{"formula": "Cl4HgN2Ti2", "sg": "P2_1/c", "xc": "r²SCAN+rVV10", "modulus of elasticity in shear [GPa]": 16, "Young's modulus of elasticity [GPa]": 41.4}
{"formula": "EuTa2B6", "sg": "Immm", "xc": "r2SCAN", "average volume per atom [Å³/atom]": 11.1}
{"formula": "K2Ag4S3", "sg": "C2/m", "xc": "PBE", "average volume per atom [Å³/atom]": 23.6, "experimental value": "volume 22.82 Å³/atom (diffraction)"}
{"formula": "Ra2TiPoO6", "sg": "P4mm", "xc": "r²SCANh", "average volume per atom [Å³/atom]": 15.8}
{"formula": "La5Bi3Br", "sg": "P63/mcm", "xc": "PBE", "D_calc [g/cm^3]": 8.09, "ΔE vs. competing phases [meV/atom]": -51, "E_coh per atom [eV atom⁻¹]": 4.44, "DOS(EF) [per eV per atom]": 0.68}
{"formula": "NiO2Zn", "sg": "P4/mmm", "xc": "r2SCAN", "magnetization M [μB per atom]": 0.00}
{"formula": "La3Tl", "sg": "Pm-3m", "xc": "r2SCAN", "E_form [eV atom⁻¹]": -0.32}
{"formula": "CuMnSb2Zn2", "sg": "P-4m2", "xc": "r2SCAN", "bulk modulus [GPa]": 72}
{"formula": "Li3NiMn4O8", "sg": "R-3m", "xc": "r²SCAN+rVV10", "E_form [eV atom⁻¹]": -2.00}
{"formula": "KLi3O4Ti", "sg": "Fmm2", "xc": "r²SCANh", "magnetization M [μB per atom]": 0.00}
{"formula": "BiI3O3Sr3", "sg": "P2_1/m", "xc": "r2SCAN", "ion-clamped dielectric constant (r²SCAN)": 3.70}
{"formula": "bismuth monobromide", "sg": "C2/m", "xc": "vdW-DF-cx", "magnetization M [μB per atom]": 0.00}
{"formula": "Ba2CuO6Te", "sg": "C2/m", "xc": "r2SCAN", "largest local moment [Bohr magnetons]": 0.64, "magnetisation μ0M [T]": 0.00, "FM stabilisation energy against the most favourable competing order [meV per magnetic atom]": -10}
{"formula": "C2InN4Tl", "sg": "I-42d", "xc": "HSE06", "calculated direct band gap [eV]": 4.08}
{"formula": "Ba5H2O9", "sg": "P1", "xc": "r2SCAN", "E_form [eV atom⁻¹]": -2.10}
{"formula": "V2CoB6", "sg": "R-3m", "case": "no spin", "xc": "PBE", "average volume per atom [Å³/atom]": 7.8}